DFT results

YCo4Ni (Cmmm) | PBEsol | mean distance from Co to its 6 nearest neighbours 2.379 Å
Ge7C (No. 215) | PET-OMat-S (machine-learned potential) | longitudinal speed of sound in a polycrystal 4.896 km/s | transverse speed of sound in a polycrystal 2.827 km/s | elastic Debye temperature 341.4 K
elemental iron (No. 225) | WC (remark: doubtful) | density of states within about 0.4 eV of the Fermi level 1.594 states/eV per atom
Ti2NbN3 (P-3m1), (10-10) surface, 5.2 Å film | PBEsol | work function 4.14 eV
CaZn2Pd3 (No. 191) | PET-OMat-S (machine-learned potential) | shear modulus (Hill average) 43.06 GPa | Young's modulus (Hill average) 112.1 GPa | elastic constant C11 138.6 GPa | elastic constant C12 59.21 GPa | elastic constant C13 69.39 GPa | elastic constant C33 186.7 GPa
Mg2SnZn3S3Se3 (No. 157), Sb_Se, 1 out of 9 | HSE06 (remark: doubtful: the step to a band edge, which was taken from another method's bands, may not hold here) | theoretical widest gap near the Fermi level 0.570 eV | theoretical gap between filled and empty levels 0.570 eV
dirubidium trisulfide (No. 36), (100) surface, film thickness 14.7 Å | PBEsol | surface energy 0.23 J/m²
PdNiSi2 (No. 11), neutral V_Pd, relative to the pure elements, supercell of 32 atoms | PET-OMat-S (machine-learned potential) | formation energy 2.10 eV
TiNbO4, slab cut parallel to the (100) plane, ~13 Å thick ({110} of the parent tetragonal lattice) | PBEsol | density of states within about 0.2 eV of the Fermi level 0.471 states/eV per atom
PdPTe (No. 8), (010) surface, film thickness 3.6 Å | LDA | density of states within about 0.2 eV of the Fermi level 0.415 states/eV per atom
Ba3SrSn4O8 (No. 1) | SevenNet-l3i5+D3(BJ) (machine-learned potential) | bulk modulus 46 GPa
TiMo2TaS8 (No. 25), neutral V_Mo (site 2 of 2), supercell size: 24 atoms | r2SCAN | density of states within about 0.4 eV of the Fermi level 0.482 states/eV per atom
wurtzite CdSe (P63mc) | PBEsol | theoretical widest gap near the Fermi level 0.567 eV | theoretical gap between filled and empty levels 0.567 eV; vs experimental value: band gap 1.7 eV (300 K)
Ga2TeSe (No. 160), nanosheet, 1L | HSE06@PBE | theoretical smallest direct gap 1.927 eV; vs experimental value: GaTe0.5Se0.5 (alloy, monoclinic, C2/m): band gap 1.8 eV (nanostructure, photoluminescence)
Ti2Te2P (R-3m), sheet, 1 layer | optB88-vdW | theoretical band gap 0.00 eV; vs experimental value: bulk Ti2Te2P (rhombohedral tetradymite type, R-3m): band gap 0 eV (metallic, no gap)
titanium monosulphide (No. 187), (11-20) surface, film thickness 11.2 Å | r2SCAN | work function 3.49 eV